Computed values

compound	symmetry	system	method	calculated smallest direct gap [eV]	expt.
Al5P2As3	R3m	-	HSE06	2.954	-
trigonal Al2GaN3	P3m1, trigonal	(11-20)-oriented surface, 4.7 Å film	HSE06@PBE	2.812	Al2GaN3 (alloy, P63mc): band gap = 4.87 eV (film, optical transmittance and reflectance)
orthorhombic CdS3Zn2	Cmc2_1, orthorhombic	(100)-oriented surface, 5.9 Å film	HSE06@PBE	3.678	-
monoclinic AsSSe2Tl3	Cm, monoclinic	-	r²SCAN	0.973	-